Simulation summary

Within PBEsol, rhombohedral LiNbO3 [R3c, rhombohedral] (+1.6% uniaxial strain along [0001]) is found to have a lowest zone-centre optic mode frequency (negative when imaginary) of 149.3 cm-1, a direction-averaged optical dielectric constant of 5.430, a long-wavelength refractive index n∞ averaged over polarisation directions of 2.330 and a ne − no of -0.026. Experimentally, unstrained LiNbO3 (R3c) has an electronic permittivity of 4.5 (single crystal, at 1060 nm, square of refractive index at 1.06 um), a refractive index of 2.27 (at 700 nm, uniaxial) and a size of the birefringence of 0.086 (single crystal, at 633 nm). Within LDA, HfZr2TiN4 [C2/m] is found to have a computed electronic band gap of 0.00 eV. Within B3LYP, cubic BaTiO3 (-2.4% uniaxial strain along [110]) is found to have a computed electronic band gap of 3.30 eV. In experiments on unstrained BaTiO3 (Pm-3m), the band gap is 3.41 eV (thermal gap from high-temperature equilibrium conductivity (above 600 C), conductivity minimum vs PO2). MgZnO2 [P3m1, trigonal] (+0.5% biaxial strain in the (0001) plane) was studied in HSE06@PBE, where its computed electronic band gap equals 3.70 eV. In experiments on Mg0.5Zn0.5O (alloy), the band gap is 4.5 eV (film, metastable solid solution). HfSi3O8 [R3m, rhombohedral] was studied in LDA, where its theoretical density equals 2.773 g/cm³, its mean nearest-neighbour distance equals 1.632 Å, its lattice parameter along the a axis equals 5.410 Å, its c lattice constant equals 27.68 Å and its average nearest-neighbor distance at the 4-coordinate Hf site equals 1.891 Å. HfSnGe2O8 [Cmm2, orthorhombic] (-1.2% biaxial strain in the (010) plane) was studied in SevenNet-l3i5 (machine-learned potential), where its strain energy per atom equals 5.575 meV atom⁻¹ and its mean in-plane stress (negative in compression) equals -6.825 GPa. hexagonal InN (+2% biaxial strain in the (10-10) plane) was studied in SevenNet-l3i5+D3(BJ) (machine-learned potential), where its mean atomic volume equals 16.1 Å^3/atom. In experiments on unstrained InN (P63mc), the volume is 15.39 Å³/atom (diffraction). ZrSe3 [P21/m] was studied in RPBE, where its computed electronic band gap equals 0.45 eV. Measurements on it find an optical gap of 1.25 eV (ZrSe3 type). LuBiSc2O6 [P4/mmm, tetragonal] was studied in PBEsol (remark: doubtful), where its directional harmonic mean hole mass ⟨1/mh*⟩⁻¹ equals 1.858 m_e. Within r2SCAN+rVV10, Au2InSn [P4/mmm, tetragonal] is found to have a computed electronic band gap of 0.00 eV. Within SevenNet-l3i5 (machine-learned potential), TmNi2B2C [I4/mmm] is found to have a mean atomic volume of 10.7 Å^3/atom. Within PBE, BaSrTi2O6 [Fm-3m, cubic] (-0.5% uniaxial strain along [110]) (remark: doubtful) is found to have a directional harmonic mean hole mass ⟨1/mh*⟩⁻¹ of 1.182 m_e. Pb2TeS [P4/mmm, tetragonal] (+3.6% shear strain between [110] and [001]) was studied in PET-OMAD-S (machine-learned potential) (remark: without LO-TO splitting), where its highest Γ-point phonon frequency equals 98 cm-1. Within PBEsol, BaCaSn2O6 [Pm, monoclinic] is found to have an average electron effective mass of 0.19 m_e. CuPt-ordered GaAlAs2 (+3% uniaxial strain along [1-100]) was studied in PBE (remark: without LO-TO splitting), where its highest Γ-point phonon frequency equals 347 cm-1. MgVPI [P4/mmm, tetragonal] was studied in PET-OMat-S (machine-learned potential), where its formation energy equals -0.05 eV per atom.